r2SCAN predicts that NaLi$_2$Cu$_3$O$_6$ (#12) has an atomic volume of 10.0 Å^3/atom. HSE06 gives BaIBr (Pnma) an atomic volume of 37.9 Å^3/atom. r2SCAN predicts that Ba2La2As3 (I213) has an atomic volume of 31.2 Å^3/atom. r2SCAN+rVV10 gives alpha-Se$_2$Br$_2$ an atomic volume of 29.9 Å^3/atom. In experiments on it, the volume is 31.48 Å³/atom (diffraction). r2SCAN predicts that ThPtGe (#189) has an atomic volume of 21.6 Å^3/atom. PBEsol gives HfZrNi2 (Amm2) an atomic volume of 15.9 Å^3/atom. r2SCAN predicts that Sn3As2 (P-3m1) has an atomic volume of 31.0 Å^3/atom. r2SCAN gives Na$_3$Sr$_9$P$_7$ (#174) an atomic volume of 27.7 Å^3/atom. r2SCANh gives Rb3Rh (Fm-3m) an atomic volume of 36.0 Å^3/atom. r2SCAN gives Ni$_4$BeAs (#129) an atomic volume of 10.4 Å^3/atom. r2SCAN+rVV10 predicts that ilmenite-type CoVO$_3$ (#148) has an atomic volume of 9.8 Å^3/atom. r2SCAN gives La2NiGaI (P-6m2) an atomic volume of 28.0 Å^3/atom. r2SCAN+U gives Li4UO5 (I4/m) an atomic volume of 9.9 Å^3/atom. r2SCAN predicts that Cr4FeB3 (I4/mcm) has an atomic volume of 9.1 Å^3/atom. PBE gives LaPt3B (Pm-3m) an atomic volume of 17.4 Å^3/atom. r2SCAN+U predicts that Li$_2$NiO$_3$ (#12) (non-spin-polarized) has an atomic volume of 7.9 Å^3/atom.